Computed values

compound  symmetry  system  experiment  theory  remark  result
AsCuEu  No. 129  -  AsCuEu (hexagonal BeZrSi-type, P63/mmc): ordered moment = 6.95 μB (for Eu, 1.5 K, powder neutron diffraction)  BEEF-vdW  -  density of states N(E) averaged over approximately E_F ± 0.2 eV 0.896 states/eV per atom; spin polarisation of the electronic states near the Fermi level 93.76 %; maximum local spin moment 6.607 μ_B
Ag₂GaInPt₄  No. 123  +2% equibiaxial strain in (001)  -  DFT (r2SCAN)  -  atomic volume 16.4 A^3/atom
SSe₄TeZn₆  No. 21  -  -  SevenNet-l3i5 (machine-learned potential)  -  Hill-averaged shear modulus G_H 20.91 GPa; polycrystalline Young's modulus (Hill) 55.92 GPa; Poisson's ratio (Hill) 0.337; longitudinal wave speed c_L in a polycrystal 4.121 km s⁻¹; transverse sound velocity v_t of the polycrystalline aggregate 2.043 km s⁻¹; elastic Debye temperature θ_D 236.8 K
Au2SiSTe2  I4mm  -  -  PET-OMat-S (machine-learned potential)  -  K_0 57 GPa
O₇P₂Pb₂  No. 12  -  O7P2Pb2 (P-1): volume = 13.86 Å³/atom (diffraction)  DFT (r2SCAN)  -  atomic volume 15.0 A^3/atom
S₂Se₃Te₃W₄  No. 6  -  -  hybrid DFT (HSE06)  -  calculated band gap 1.18 eV
AuIO₂Sr₂  No. 166  fixed Ba₂AuO₂I cell  -  DFT (PBEsol)  -  stiffness matrix element C33 49.95 GPa; stiffness matrix element C44 10.19 GPa; Poisson's ratio (Hill) 0.243; longitudinal wave speed c_L in a polycrystal 2.844 km s⁻¹; transverse sound velocity v_t of the polycrystalline aggregate 1.656 km s⁻¹; elastic Debye temperature θ_D 180.6 K
Ag₂AuSbTe₄  No. 121  -  -  DFT (r2SCAN)  -  density of states N(E) averaged over approximately E_F ± 0.2 eV 0.273 states/eV per atom
LaMnRuSi₂  No. 119  -  -  DFT (PBEsol)  -  frequency of the lowest Γ-point optical mode (negative values denote imaginary frequencies) 143.2 cm⁻¹
CNNaO  No. 63  at 8 GPa  -  HSE06+D3  -  average electron effective mass 1.12 mₑ
AgF₆Fr₂  No. 225  -  -  rSCAN  doubtful: the average over energy may be far from the value at the Fermi level itself, and can even change the other way  density of states N(E) averaged over approximately E_F ± 0.2 eV 1.142 states/eV per atom
Au6Si  P4/mmm  -  -  hybrid DFT (HSE06)  -  frequency of the lowest Γ-point optical mode (negative values denote imaginary frequencies) 52.06 cm⁻¹
In₂NSc₆  No. 225  -  -  PET-OMat-S (machine-learned potential)  -  frequency of the lowest Γ-point optical mode (negative values denote imaginary frequencies) 103.5 cm⁻¹
Al₄Rh₂Ru  No. 160  +2% equibiaxial strain in (0001)  -  PET-OMat-S (machine-learned potential)  -  atomic volume 15.2 A^3/atom
Co₄Cu₃Ni₅  No. 25  -  -  DFT-LDA  -  density of states N(E) averaged over approximately E_F ± 0.4 eV 1.391 states/eV per atom; spin polarisation of the electronic states near the Fermi level -62.28 %; maximum local spin moment 1.682 μ_B
AgAlOSe  No. 129  -  -  rev-vdW-DF2  -  calculated band gap 0.00 eV
ScSb3Se4Te2  Cm  -  -  HSE06+D3  -  calculated E_g^dir 1.166 eV
GaNi₂Ti  No. 123  fixed TiNi₂Al cell  -  hybrid DFT (HSE06)  without LO-TO splitting  highest-frequency Γ mode without LO–TO splitting 281 cm⁻¹
Co₈P₈Se₃Te₅  No. 1  -  -  hybrid DFT (HSE06)  -  calculated band gap 1.07 eV
AlAs₂GaIn₂Sb₂  No. 8  -  -  DFT-LDA  -  calculated band gap 0.00 eV
TiW2Al6  C222  -  -  PET-OMAD-S (machine-learned potential)  -  atomic volume 15.5 A^3/atom
Cl₆K₂Ru  No. 164  -  -  DFT-LDA  -  atomic volume 22.5 A^3/atom
Al₉NbTi₂  No. 12  +3% equibiaxial strain in (001)  -  DFT (r2SCAN)  -  length of lattice vector a 9.677 Å; unit-cell edge length b 3.935 Å; lattice constant c 11.34 Å; density ρ 3.652 g/cc; mean nearest-neighbour (NN) spacing 2.720 Å; shortest Nb–neighbor distance in the first coordination shell 2.740 Å
O₆Pb₂SnZr  No. 123  -  -  evGW0@r2SCAN  -  calculated E_g^dir 3.112 eV; median optical transition energy 6.918 eV